DFT results

wurtzite InN in P63mc, at 4.5 GPa by PBEsol -> second-order elastic constant C<sub>44</sub> 46.60 GPa, Poisson's ratio (Voigt–Reuss–Hill average) 0.350, longitudinal wave velocity of the polycrystalline aggregate 5.616 km/s, shear sound speed (polycrystalline) 2.699 km/s, elastic Debye temperature θ<sub>D</sub> 366.8 K [experiment: InN (P63mc): C44 = 55 GPa (film, grazing-incidence inelastic x-ray scattering); InN (wurtzite, P63mc) at ambient pressure: Debye temperature = 660 K (calorimetric, calorimetry)]
Hg<sub>2</sub>Ge in Fm-3m, no. 225 by PBE -> second-order elastic constant C<sub>44</sub> 2.54 GPa, Poisson's ratio (Voigt–Reuss–Hill average) 0.455
defect chalcopyrite HgAl<sub>2</sub>Se<sub>4</sub> by PET-OMAD-S (machine-learned potential) -> second-order elastic constant C<sub>44</sub> 27.91 GPa, Poisson's ratio (Voigt–Reuss–Hill average) 0.268, longitudinal wave velocity of the polycrystalline aggregate 3.391 km/s, shear sound speed (polycrystalline) 1.909 km/s, elastic Debye temperature θ<sub>D</sub> 215.4 K
Sn<sub>3</sub>Se<sub>2</sub>Te in P-3m1, no. 164 by PET-OMAD-S (machine-learned potential) -> second-order elastic constant C<sub>44</sub> 42.65 GPa, Poisson's ratio (Voigt–Reuss–Hill average) 0.286, longitudinal wave velocity of the polycrystalline aggregate 3.473 km/s, shear sound speed (polycrystalline) 1.900 km/s, elastic Debye temperature θ<sub>D</sub> 208.2 K
beta-NaN<sub>3</sub> by LDA -> second-order elastic constant C<sub>44</sub> -11.81 GPa
Mo3ZrN4 in P-6m2 by PBEsol -> second-order elastic constant C<sub>44</sub> 106.3 GPa, Poisson's ratio (Voigt–Reuss–Hill average) 0.320, longitudinal wave velocity of the polycrystalline aggregate 7.651 km/s, shear sound speed (polycrystalline) 3.938 km/s, elastic Debye temperature θ<sub>D</sub> 603.9 K
rock-salt SnSb in Fm-3m, no. 225 by PW91 -> second-order elastic constant C<sub>44</sub> 16.49 GPa, intraband plasma frequency ω<sub>p</sub> (isotropic average) 8.619 eV, ρ<sub>0λ</sub> averaged over transport directions 9.205 10⁻¹⁶ Ω m², Poisson's ratio (Voigt–Reuss–Hill average) 0.282, longitudinal wave velocity of the polycrystalline aggregate 3.665 km/s, shear sound speed (polycrystalline) 2.019 km/s
Ti<sub>2</sub>PtAl in P3m1, no. 156 by EAM (force field) (remark: doubtful: it relaxed to a cell whose proportions differ from the given one's by over 8%) -> second-order elastic constant C<sub>44</sub> 25.61 GPa, Poisson's ratio (Voigt–Reuss–Hill average) 0.371, longitudinal wave velocity of the polycrystalline aggregate 4.643 km/s, shear sound speed (polycrystalline) 2.102 km/s, elastic Debye temperature θ<sub>D</sub> 276.5 K
LaZn in Pm-3m, no. 221, at a pressure of 2 GPa by PBEsol -> second-order elastic constant C<sub>44</sub> 43.34 GPa, Poisson's ratio (Voigt–Reuss–Hill average) 0.302, longitudinal wave velocity of the polycrystalline aggregate 3.744 km/s, shear sound speed (polycrystalline) 1.995 km/s, elastic Debye temperature θ<sub>D</sub> 229.4 K
YS in Fm-3m, on the lattice of YSe by PBE -> second-order elastic constant C<sub>44</sub> 18.77 GPa, Poisson's ratio (Voigt–Reuss–Hill average) 0.265, longitudinal wave velocity of the polycrystalline aggregate 4.613 km/s, shear sound speed (polycrystalline) 2.608 km/s, elastic Debye temperature θ<sub>D</sub> 299.4 K [experiment: unstrained YS (Fm-3m): C44 = 30 GPa, Poisson's ratio = 0.284 (single crystal, isotropic average of ultrasonic single-crystal elastic constants), Debye temperature = 358 K (single crystal, calorimetric, low-temperature specific heat); unstrained YS (NaCl type, Fm-3m): longitudinal speed of sound = 5794 m/s (polycrystal), transverse speed of sound = 3181 m/s (polycrystal)]
2H-AgCoO<sub>2</sub> in P6<sub>3</sub>/mmc, no. 194 by PET-OMAD-S (machine-learned potential) -> second-order elastic constant C<sub>44</sub> 28.29 GPa, Poisson's ratio (Voigt–Reuss–Hill average) 0.340
TaNbP<sub>2</sub> in P-6m2, no. 187 by MACE-MPA-0 (machine-learned potential) -> second-order elastic constant C<sub>44</sub> 142.6 GPa, Poisson's ratio (Voigt–Reuss–Hill average) 0.254, longitudinal wave velocity of the polycrystalline aggregate 6.080 km/s, shear sound speed (polycrystalline) 3.490 km/s, elastic Debye temperature θ<sub>D</sub> 463.1 K
LiBaBi in P6<sub>3</sub>/mmc, no. 194 by PET-OMAD-S (machine-learned potential) -> second-order elastic constant C<sub>44</sub> 23.14 GPa, Poisson's ratio (Voigt–Reuss–Hill average) 0.196, longitudinal wave velocity of the polycrystalline aggregate 2.996 km/s, shear sound speed (polycrystalline) 1.842 km/s, elastic Debye temperature θ<sub>D</sub> 190.1 K
In<sub>3</sub>P<sub>2</sub>As in P3m1, no. 156 by PBEsol -> second-order elastic constant C<sub>44</sub> 26.46 GPa, Poisson's ratio (Voigt–Reuss–Hill average) 0.292, Vickers hardness predicted by an empirical model 4.585 GPa, longitudinal wave velocity of the polycrystalline aggregate 4.518 km/s, shear sound speed (polycrystalline) 2.449 km/s, elastic Debye temperature θ<sub>D</sub> 273.5 K
TaNbC2 in P-6m2 by MACE-MPA-0 (machine-learned potential) -> second-order elastic constant C<sub>44</sub> 39.79 GPa, Poisson's ratio (Voigt–Reuss–Hill average) 0.376, longitudinal wave velocity of the polycrystalline aggregate 6.260 km/s, shear sound speed (polycrystalline) 2.792 km/s, elastic Debye temperature θ<sub>D</sub> 412.9 K
bcc Na by PBEsol -> second-order elastic constant C<sub>44</sub> 6.26 GPa, Poisson's ratio (Voigt–Reuss–Hill average) 0.343 [experiment: C44 = 4.3 GPa (single crystal, 298 K), Poisson's ratio = 0.342 (bcc)]
PdS in P4<sub>2</sub>/mmc, no. 131 by PBEsol -> second-order elastic constant C<sub>44</sub> 12.93 GPa, Poisson's ratio (Voigt–Reuss–Hill average) 0.417, longitudinal wave velocity of the polycrystalline aggregate 4.780 km/s, shear sound speed (polycrystalline) 1.803 km/s, elastic Debye temperature θ<sub>D</sub> 230.4 K
Au in Fm-3m, at 4.5 GPa by PBEsol -> second-order elastic constant C<sub>44</sub> 44.25 GPa, Poisson's ratio (Voigt–Reuss–Hill average) 0.431, longitudinal wave velocity of the polycrystalline aggregate 3.494 km/s, shear sound speed (polycrystalline) 1.214 km/s, elastic Debye temperature θ<sub>D</sub> 161.2 K [experiment: Au (Fm-3m) at ambient pressure: C44 = 40 GPa (single crystal), Poisson's ratio = 0.42 (hard drawn), longitudinal speed of sound = 3.24 km/s (approximate), transverse speed of sound = 1.2 km/s (293 K, hard-drawn), Debye temperature = 170 K (approximate)]
ZnHgSeTe in R3m, no. 160 by PBEsol -> second-order elastic constant C<sub>44</sub> 16.39 GPa, Poisson's ratio (Voigt–Reuss–Hill average) 0.342, longitudinal wave velocity of the polycrystalline aggregate 3.206 km/s, shear sound speed (polycrystalline) 1.570 km/s, elastic Debye temperature θ<sub>D</sub> 172.2 K
RuAl in P6<sub>3</sub>/mmc, no. 194 by PET-OMAD-S (machine-learned potential) -> second-order elastic constant C<sub>44</sub> 56.17 GPa, Poisson's ratio (Voigt–Reuss–Hill average) 0.360, longitudinal wave velocity of the polycrystalline aggregate 5.692 km/s, shear sound speed (polycrystalline) 2.660 km/s, elastic Debye temperature θ<sub>D</sub> 372.1 K [experiment: RuAl (Pm-3m): Poisson's ratio = 0.28 (polycrystal, experimental column of Table 8)]
SrAgP in P6<sub>3</sub>/mmc, no. 194 by PET-OMAD-S (machine-learned potential) -> second-order elastic constant C<sub>44</sub> 33.76 GPa, Poisson's ratio (Voigt–Reuss–Hill average) 0.232, longitudinal wave velocity of the polycrystalline aggregate 4.489 km/s, shear sound speed (polycrystalline) 2.652 km/s, elastic Debye temperature θ<sub>D</sub> 309.8 K
TiN in Fm-3m, no. 225, in the unit cell of HfN by LDA -> second-order elastic constant C<sub>44</sub> 140.8 GPa, Poisson's ratio (Voigt–Reuss–Hill average) 0.139, longitudinal wave velocity of the polycrystalline aggregate 7.614 km/s, shear sound speed (polycrystalline) 4.929 km/s, elastic Debye temperature θ<sub>D</sub> 721.2 K [experiment: unstrained TiN (B1, Fm-3m): Debye temperature = 636 K (calorimetric, computed per mole of metal atoms, not per mole of all atoms, low-temperature specific heat); unstrained TiN (Fm-3m): Poisson's ratio = 0.25, longitudinal speed of sound = 9.4 km/s (Brillouin scattering), transverse speed of sound = 5.72 km/s (Brillouin scattering); unstrained TiN (cubic, Fm-3m): C44 = 170 GPa]
HfPtSi in F-43m, no. 216 by vdW-DF-C09 -> second-order elastic constant C<sub>44</sub> 87.31 GPa, Poisson's ratio (Voigt–Reuss–Hill average) 0.328, longitudinal wave velocity of the polycrystalline aggregate 4.816 km/s, shear sound speed (polycrystalline) 2.439 km/s, elastic Debye temperature θ<sub>D</sub> 307.6 K
chalcopyrite CuAlSe<sub>2</sub> by PBEsol -> second-order elastic constant C<sub>44</sub> 40.45 GPa, highest zone-center phonon frequency of the computed cell 359.8 cm⁻¹, Poisson's ratio (Voigt–Reuss–Hill average) 0.323, longitudinal wave velocity of the polycrystalline aggregate 4.827 km/s, shear sound speed (polycrystalline) 2.469 km/s, elastic Debye temperature θ<sub>D</sub> 296.9 K